Calculated properties

formula  space group  functional  result  measured
Ta3V  Fm-3m  GGA-PBEsol  density 14.86 g/cm³; mean distance to the nearest neighbour 2.783 Å; lattice constant a 6.426 Å; mean distance from V to its 8 nearest neighbours 2.783 Å; mean distance from Ta to its 8 nearest neighbours 2.783 Å  -
PtPdGe₂  Pmn2₁  GGA-PBEsol  density 11.59 g/cm³; mean distance to the nearest neighbour 2.485 Å; lattice constant a 3.640 Å; lattice constant b 5.731 Å; lattice constant c 6.138 Å; mean distance from Pt to its 10 nearest neighbours 2.726 Å  -
InGa₃PBi₂Sb  Cm  GGA-PBE  density 6.059 g/cm³; mean distance to the nearest neighbour 2.602 Å; lattice constant a 8.858 Å; lattice constant b 8.792 Å; lattice constant c 6.297 Å; β of the conventional cell 90.24 °  -
Ga4BiSb3  I4mm  GGA-PBE  density 6.667 g/cm³; mean distance to the nearest neighbour 2.849 Å; lattice constant a 6.428 Å; mean distance from Bi to its 4 nearest neighbours 2.923 Å; mean distance from Sb to its 4 nearest neighbours 2.841 Å  -
Ga₂In₂AsN₃  Fmm2  GGA-PBEsol  density 6.404 g/cm³; mean distance to the nearest neighbour 2.085 Å; lattice constant a 7.018 Å; lattice constant b 7.223 Å; lattice constant c 9.945 Å; mean distance from N to its 4 nearest neighbours 2.103 Å  -
LuYCl₆  C2  PBE+D3(BJ)  density 3.354 g/cm³; mean distance to the nearest neighbour 2.600 Å; lattice constant a 6.769 Å; lattice constant b 11.68 Å; lattice constant c 6.377 Å; β of the conventional cell 110.6 °  -
V₃W₂NbC₃  R3  r²SCAN  density 10.07 g/cm³; mean distance to the nearest neighbour 2.060 Å; lattice constant a 5.172 Å; lattice constant c 13.87 Å; mean distance from Nb to its 3 nearest neighbours 2.171 Å; mean distance from W to its 3 nearest neighbours 2.122 Å  -
AlSc₃In₂N₆  Cm  GGA-PBEsol  density 4.819 g/cm³; mean distance to the nearest neighbour 2.035 Å; lattice constant a 11.88 Å; lattice constant b 3.503 Å; lattice constant c 7.969 Å; β of the conventional cell 98.67 °  -
Ru₆LaDyB₃C  P6̄m2  GGA-PBE  density 9.920 g/cm³; mean distance to the nearest neighbour 2.314 Å; lattice constant a 5.558 Å; lattice constant c 5.958 Å; mean distance from B to its 6 nearest neighbours 2.194 Å; mean distance from C to its 6 nearest neighbours 2.175 Å  -
CdZn₃Se₂STe  Pmm2  r²SCAN  density 5.255 g/cm³; mean distance to the nearest neighbour 2.439 Å; lattice constant a 4.124 Å; lattice constant b 8.205 Å; lattice constant c 5.848 Å; mean distance from Cd to its 4 nearest neighbours 2.607 Å  -
PtSnMn₂Cu₄S₈  Amm2  GGA-PBEsol  density 5.244 g/cm³; mean distance to the nearest neighbour 2.255 Å; lattice constant a 7.485 Å; lattice constant b 7.499 Å; lattice constant c 10.54 Å; mean distance from Sn to its 4 nearest neighbours 2.448 Å  -
Pt3TeSe5  R3  PBE+D3(BJ)  density 9.947 g/cm³; mean distance to the nearest neighbour 2.546 Å; lattice constant a 6.617 Å; lattice constant c 14.63 Å; mean distance from Se to its 3 nearest neighbours 2.540 Å; mean distance from Te to its 3 nearest neighbours 2.644 Å  -
Rh2CoNiTi4  P4/mmm  GGA-PBEsol  density 7.778 g/cm³; mean distance to the nearest neighbour 2.609 Å; lattice constant a 6.090 Å; lattice constant c 2.964 Å; mean distance from Ti to its 8 nearest neighbours 2.614 Å  -
CuPdSi₂Ge₂  R3m  GGA-PBE  density 6.068 g/cm³; mean distance to the nearest neighbour 2.506 Å; lattice constant a 4.223 Å; lattice constant c 19.74 Å; mean distance from Si to its 4 nearest neighbours 2.547 Å; mean distance from Ge to its 4 nearest neighbours 2.549 Å  -
SnZnHgSe₂S₂  C2  GGA-PBEsol  density 5.700 g/cm³; mean distance to the nearest neighbour 2.410 Å; lattice constant a 7.961 Å; lattice constant b 10.87 Å; lattice constant c 5.675 Å; β of the conventional cell 133.9 °  -
ZrHf₃Si₄Se₂S₂  I4mm  GGA-PBEsol  density 7.804 g/cm³; mean distance to the nearest neighbour 2.614 Å; lattice constant a 4.982 Å; lattice constant c 16.48 Å; mean distance from Zr to its 9 nearest neighbours 2.741 Å; mean distance from Hf to its 9 nearest neighbours 2.757 Å  -
Zr₂HfSi₃N₈  P1  GGA-PBEsol  density 5.695 g/cm³; mean distance to the nearest neighbour 1.806 Å; lattice constant a 5.733 Å; lattice constant b 5.750 Å; lattice constant c 5.755 Å; mean distance from Hf to its 4 nearest neighbours 2.088 Å  -
Hg₃MgS₃O  P3m1  GGA-PBEsol  density 6.877 g/cm³; mean distance to the nearest neighbour 2.343 Å; lattice constant a 4.013 Å; lattice constant c 12.78 Å; mean distance from O to its nearest neighbour 1.930 Å; mean distance from S to its nearest neighbour 2.494 Å  -
Nb₂Ta₄C₃  Cm  GGA-PBEsol  density 12.78 g/cm³; mean distance to the nearest neighbour 2.168 Å; lattice constant a 5.381 Å; lattice constant b 9.314 Å; lattice constant c 4.903 Å; β of the conventional cell 90.10 °  -
Be6Te5S  Cm  GGA-PBEsol  density 4.860 g/cm³; mean distance to the nearest neighbour 2.287 Å; lattice constant a 6.715 Å; lattice constant b 11.64 Å; lattice constant c 6.710 Å; β of the conventional cell 109.3 °  -
Mg₃SeO₆  R3̄  GGA-PBEsol  density 4.012 g/cm³; mean distance to the nearest neighbour 1.876 Å; lattice constant a 8.398 Å; lattice constant c 10.08 Å; mean distance from Se to its 6 nearest neighbours 1.809 Å  -
tribarium silicate  I4/mcm  GGA-PBEsol  density 5.907 g/cm³; mean distance to the nearest neighbour 2.110 Å; lattice constant a 7.218 Å; lattice constant c 11.22 Å; mean distance from Si to its 4 nearest neighbours 1.650 Å  a = 7.302, c = 11.218 Å (diffraction)
Hf₄CN₃  Pm3̄m  GGA-PBE  density 13.37 g/cm³; mean distance to the nearest neighbour 2.285 Å; lattice constant a 4.569 Å; mean distance from C to its 6 nearest neighbours 2.285 Å; mean distance from N to its 6 nearest neighbours 2.285 Å  -
SeS₃  Im3̄m  DFT-LDA  density 4.170 g/cm³; mean distance to the nearest neighbour 2.593 Å; lattice constant a 5.186 Å; mean distance from S to its 6 nearest neighbours 2.593 Å; mean distance from Se to its 6 nearest neighbours 2.593 Å  SeS3 (phase not stated): density 2.44 g/cm³
TiHfZr₂O₈  Immm  DFT-LDA  density 6.299 g/cm³; mean distance to the nearest neighbour 1.998 Å; lattice constant a 6.285 Å; lattice constant b 6.702 Å; lattice constant c 6.719 Å; mean distance from Ti to its 6 nearest neighbours 1.970 Å  -
Zr₈CN₇  Fm3̄m  GGA-PBE  density 7.109 g/cm³; mean distance to the nearest neighbour 2.298 Å; lattice constant a 9.224 Å; mean distance from N to its 6 nearest neighbours 2.309 Å; mean distance from C to its 6 nearest neighbours 2.285 Å  -
Cd3AlGaSnO8  Cm  GGA-PBE  density 6.181 g/cm³; mean distance to the nearest neighbour 2.024 Å; lattice constant a 18.34 Å; lattice constant b 3.370 Å; lattice constant c 5.963 Å; β of the conventional cell 97.18 °  -
Be₂AgLiP₂  P4mm  GGA-PBE  density 3.890 g/cm³; mean distance to the nearest neighbour 2.346 Å; mean distance from Li to its 9 nearest neighbours 2.817 Å; mean distance from Ag to its 9 nearest neighbours 2.864 Å  -
SnSi5Ge5C  Pm  GGA-PBEsol  density 4.346 g/cm³; mean distance to the nearest neighbour 2.259 Å; lattice constant a 6.659 Å; lattice constant b 3.822 Å; lattice constant c 9.525 Å; β of the conventional cell 90.20 °  -
Cs₂FCl  P4/mbm  GGA-PBEsol  density 4.326 g/cm³; mean distance to the nearest neighbour 3.005 Å; lattice constant a 7.934 Å; lattice constant c 3.906 Å; mean distance from Cl to its 14 nearest neighbours 3.690 Å  -
InGaO₃  R3c  GGA-PBEsol  density 7.021 g/cm³; mean distance to the nearest neighbour 1.978 Å; lattice constant a 5.258 Å; lattice constant c 13.79 Å; mean distance from Ga to its 6 nearest neighbours 2.023 Å  -
Ga₄Tl₄Se₂TeS₅  Pm  GGA-PBEsol  density 6.538 g/cm³; mean distance to the nearest neighbour 2.559 Å; lattice constant a 7.877 Å; lattice constant b 6.303 Å; lattice constant c 7.890 Å; β of the conventional cell 90.90 °  -